## ordered MoS<sub>1.5</sub>Te<sub>0.5</sub> (Cm), freestanding sheet, 1L nanosheet
HSE06@PBE results
theoretical smallest direct gap: 2.022 eV

## AlGaInP<sub>3</sub>(0 1 0) surface (Cm), 8.0-Å-thick slab
revPBE results
remark: doubtful: it includes the strain energy of another functional's geometry
surface energy: 0.6 J/m²

## Mn2P (P-62m)
DFT-PBE results
density of states within about 0.4 eV of the Fermi level: 0.859 states/eV per atom
spin polarisation near the Fermi level: 26.94 %
largest spin moment on one atom: 2.642 μB
experiment: ordered moment 0.84 μB (powder, for Mn, neutron diffraction)

## Cu<sub>2</sub>BaAs<sub>2</sub>(1 0 1) surface (I4/mmm), 3.9-Å-thick slab
optB88-vdW results
work function: 4.6 eV

## MgGeO3, (100) film, about 11 Å thick (on the ordered crystal's own axes), with Te for the outermost O
DFT-PBEsol results
mean distance to the nearest neighbour: 2.068 Å
height between the outermost atoms: 13.96 Å
distance from a replaced site to the nearest atom of the rest of the film: 2.845 Å

## InZnScO<sub>4</sub> (Imma), Ga substituting for Sc (Ga<sub>Sc</sub>), 1 of 4 replaced
DFT-PBE results
lattice constant a: 6.257 Å
lattice constant b: 6.322 Å
lattice constant c: 8.903 Å
mean distance from the doped site to its 6 nearest neighbours: 2.066 Å
change in volume per atom: -1.393 %

## Al<sub>4</sub>Ba (I4/mmm), neutral Al self-interstitial (Al<sub>i</sub>), supercell of 25 atoms
DFT-PBEsol results
largest shift of a host atom: 2.254 Å

## Al<sub>3</sub>PdHf<sub>2</sub> (R-3m), Au substituting for Pd (Au<sub>Pd</sub>), 1 of 4 replaced
LAK results
density of states within about 0.4 eV of the Fermi level: 0.662 states/eV per atom

## SnSiGe2 (P1), neutral Sn vacancy (site 2 of 3), 24-atom cell
DFT-PBE results
remark: doubtful: the cell, or its vacuum, may be too small for this result
mean outward shift of the defect site's first shell of neighbours: 0.022 Å
largest shift of a host atom: 0.713 Å

## AlRbO<sub>2</sub>(1 0 0) surface (Pna2<sub>1</sub>), 8.5-Å-thick slab
DFT (LDA) results
theoretical smallest direct gap: 2.514 eV

## Ga4PAsSb2 (P1), neutral Sb vacancy (site 2 of 2), 32-atom cell, from the pure elements
MACE-MPA-0 (machine-learned potential) results
defect formation energy: 1.7 eV

## Sc4Al3Cu (Im-3m)
DFT-PBE results
bulk modulus: 79 GPa

## Ni<sub>2</sub>Ge(10-10) surface (P6<sub>3</sub>/mmc), 3.5-Å-thick slab
DFT-PBE results
remark: doubtful
density of states within about 0.2 eV of the Fermi level: 0.646 states/eV per atom

## SnAl<sub>7</sub>Se<sub>6</sub>S<sub>2</sub> (Cm), long dopant–dopant distance
r²SCAN+rVV10 results
remark: doubtful: it includes the strain energy of another functional's geometry
interaction energy of the pair (negative for attraction): -0.113 eV

## Zn<sub>2</sub>PBr (R3m)
PET-OMAD-S+D3(BJ) (machine-learned potential) results
volume: 22 Å³ per atom

## SnS<sub>2</sub> (I-42d), neutral Sn vacancy (V<sub>Sn</sub>), supercell of 30 atoms
HSE06@PBE results
theoretical widest gap near the Fermi level: 2.331 eV
theoretical gap between filled and empty levels: 2.331 eV
experiment: SnS2 (P-3m1): band gap 2.1 eV (n-type)

## NiCoSi<sub>4</sub>(1 0 0) surface (P4/nmm), 7.5-Å-thick slab
DFT-r2SCAN results
work function: 5.1 eV

## NiMnSe<sub>2</sub> (R3m), freestanding sheet, layer count 4
rev-vdW-DF2 results
remark: doubtful
work function: 4.7 eV

## CoPt2Ni2 (Imm2), (010) surface, 7.2 Å film
DFT-r2SCAN results
density of states within about 0.2 eV of the Fermi level: 0.956 states/eV per atom
spin polarisation near the Fermi level: -67.54 %
largest spin moment on one atom: 2.143 μB

## C49 TiSi2 (Cmcm), (001) surface, 3.5 Å film
PW91 results
density of states within about 0.2 eV of the Fermi level: 0.704 states/eV per atom

## ordered In<sub>0.25</sub>Al<sub>0.75</sub>As<sub>0.5</sub>P<sub>0.5</sub> (C2)
DFT-r2SCAN results
volume: 23 Å³ per atom

## TaNb2WO8 (P-1)
DFT-PBEsol results
volume: 11 Å³ per atom

## B2 AlCo (Pm-3m), neutral Co vacancy (V<sub>Co</sub>), Co-rich environment, 32 atoms per supercell
DFT-PBEsol results
defect formation energy: 1.4 eV

## TaW3S6Te2 (P3m1), I substituting for Te (9-fold site), 1 in 6
r²SCAN+D3(BJ) results
lattice constant a: 3.286 Å
lattice constant c: 25.66 Å
mean distance from the doped site to its 9 nearest neighbours: 3.124 Å
change in volume per atom: 0.573 %